Calculated properties

r2SCAN gives CoGe2OsY in I-4m2, tetragonal an atomic volume of 17 A^3/atom. r2SCAN gives Al6CoCu3 in P3m1, trigonal (-1% [1-100] uniaxial strain) an atomic volume of 14 A^3/atom. MACE-MPA-0 (machine-learned potential) gives As2VW in Pmc2_1, orthorhombic an atomic volume of 16 A^3/atom. PBEsol predicts that Al6RhRu5 in Cmmm, orthorhombic has an atomic volume of 13 A^3/atom. PET-MAD-S 1.6 (machine-learned potential) predicts that BaPdSr3 in I4mm, tetragonal has an atomic volume of 47 A^3/atom. Experimentally, C38H40Cl6N6O2S2 (P-1) at ambient pressure has a volume of 11.05 Å³/atom (173 K, diffraction). r²SCAN+D3(BJ) predicts that C38H40Cl6N6O2S2 in P-1, triclinic (pressurized to 2 GPa) (remark: doubtful: the cell isn't fully relaxed) has an atomic volume of 9 A^3/atom. rVV10 predicts that C3H6Te in P2_1/c, monoclinic has an atomic volume of 11 A^3/atom. BEEF-vdW gives Al5Ir2Ti in I4/mmm, tetragonal an atomic volume of 15 A^3/atom. r²SCAN+D3(BJ) gives Mo2S8Zr in C2/m, monoclinic an atomic volume of 23 A^3/atom. r2SCAN predicts that Cr3Ta4 in I4/mmm, tetragonal has an atomic volume of 15 A^3/atom. vdW-DF2 predicts that CaRhCoSnSi in Imm2 has an atomic volume of 20 A^3/atom. r2SCAN predicts that Mg3Pt3Zn2 in Immm, orthorhombic has an atomic volume of 15 A^3/atom. PBEsol predicts that Al4CuRu in C2/m, monoclinic (+1.5% [100] uniaxial strain) has an atomic volume of 14 A^3/atom. PBEsol predicts that CMoSi2WY2 in Cm, monoclinic (-1% [001] uniaxial strain) has an atomic volume of 17 A^3/atom. r2SCAN predicts that CdHg3S4 in P-43m (+3% biaxial strain in the (110) plane) has an atomic volume of 27 A^3/atom. In the lab, C6H7N3OS (P21/c) at ambient pressure shows a volume of 10.95 Å³/atom (293 K, diffraction). rVV10 gives C6H7N3OS in P21/c (at 1 GPa) an atomic volume of 10 A^3/atom. MACE-MPA-0 (machine-learned potential) gives Sn3As2Se6 in P-31m an atomic volume of 27 A^3/atom. TM gives Ba2LaO6Ta in C2/m, monoclinic an atomic volume of 16 A^3/atom. PET-OMAD-S (machine-learned potential) gives HgLi2SSe3Sn in Cm, monoclinic an atomic volume of 25 A^3/atom. r2SCAN gives HfNi6Ge6 in P6/mmm an atomic volume of 13 A^3/atom. MACE-MPA-0 (machine-learned potential) predicts that CaCoGa6 in P4/mmm, tetragonal has an atomic volume of 18 A^3/atom. GFN1-xTB (tight binding) gives Mo2Se8TaW in P-6m2, hexagonal (ε_biax = +3% in the (0001) plane) (remark: doubtful: it relaxed to a cell whose proportions differ from the given one's by over 8%) an atomic volume of 20 A^3/atom. r2SCAN predicts that Mo5Sn2V in P-4m2, tetragonal has an atomic volume of 16 A^3/atom. Experiment gives unstrained Ga2Se2Te (I41md) a volume of 28.26 Å³/atom (diffraction). SevenNet-l3i5+D3(BJ) (machine-learned potential) predicts that Ga2Se2Te in P1, triclinic (ε_biax = +1.2% in the (001) plane) has an atomic volume of 27 A^3/atom. PET-MAD-S 1.6 (machine-learned potential) gives Al2CaS4 in I4/m, tetragonal an atomic volume of 24 A^3/atom. GFN1-xTB (tight binding) predicts that B7N4P3 in I-4m2 (+2% uniaxial strain along [100]) has an atomic volume of 8 A^3/atom. PET-OMAD-S (machine-learned potential) predicts that SrScAuSe3 in P21/m has an atomic volume of 23 A^3/atom. Experimentally, SZn (16-layer polytype, P63mc) at ambient pressure has a volume of 19.78 Å³/atom (diffraction). Stillinger-Weber (force field) predicts that SZn in P6_3mc, hexagonal (pressurized to 2.5 GPa) has an atomic volume of 19 A^3/atom. Experiment gives C9H3BCl4F2N2 (P-1) at ambient pressure a volume of 13.74 Å³/atom (90 K, diffraction). r²SCAN+D3(BJ) predicts that C9H3BCl4F2N2 in P-1, triclinic (pressurized to 1.5 GPa) has an atomic volume of 12 A^3/atom. LDA predicts that NiSb4Te7 in P-3m1, trigonal (pressurized to 8 GPa) has an atomic volume of 25 A^3/atom. In experiments on unstrained CdSe (P63mc), the volume is 28.05 Å³/atom (diffraction). Stillinger-Weber (force field) predicts that wurtzite CdSe in P63mc (-2.4% uniaxial strain along [1-100]) has an atomic volume of 27 A^3/atom. PBEsol gives LiO6Pb2Ru in I4/m, tetragonal an atomic volume of 12 A^3/atom.